At the DFT-PBE level, BaO8P2Sr2 in R-3m, rhombohedral (+1.5% isotropic strain within the (0001) plane) shows a calculated VBM–CBM gap of 5.1 eV.

At the optB88-vdW level, PbSe3Zr in R3m, rhombohedral shows a N(E) within ~0.2 eV of E_F of 0.178 states/eV per atom.

According to SevenNet-0 (machine-learned potential), FO2RbS in P2_1/m, monoclinic (-1% isotropic strain within the (001) plane) has a cell volume per atom of 21 Å3/atom. As measured, unstrained FO2RbS (P21/m) has a volume of 19.16 Å³/atom (diffraction).

According to DFT (r2SCAN), LiMg2Ag in Fm-3m has a N(E) within ~0.2 eV of E_F of 0.319 states/eV per atom and a Fermi velocity averaged over the Fermi surface of 11.03 10⁵ m/s.

At the PET-OMat-S (machine-learned potential) level, rhombohedral Sb in R-3m, rhombohedral (+1.5% [0001] uniaxial strain) (remark: without LO-TO splitting) shows an ω_max(Γ) of 150 cm-1. As measured, Sb (R-3m) has a highest zone-centre phonon of 150 cm⁻¹ (at room temperature, by Raman spectroscopy, on crystalline antimony of 99.999% purity).

At the hybrid DFT (HSE06) level, Bi5Sb3 in R3m (at 4.5 GPa) shows a calculated VBM–CBM gap of 0.0 eV.

According to DFT-PBEsol, WRuSi in F-43m has a formation enthalpy of -0.2 eV atom⁻¹.

According to DFT-PBEsol, STe2Zn3 in I4/mmm, tetragonal has a N(E) within ~0.2 eV of E_F of 0.260 states/eV per atom.

According to rVV10, MoReTe4 in P-6m2 (at 1 GPa) has a total magnetic moment per atom of 0.1 μB/atom.

According to DFT (LDA), CuAu-ordered Ga0.5Al0.5N has an electron band mass of 0.27 m0.

According to DFT-PBE, Au4BaSb2 in R-3m, rhombohedral has a cell volume per atom of 25 Å3/atom.

According to r2SCAN+D3(BJ), Se3Zr in P2_1/m, monoclinic (-1% [010] uniaxial strain) has a cell volume per atom of 24 Å3/atom. Experimentally, unstrained Se3Zr (P21/m) has a volume of 23.89 Å³/atom (diffraction).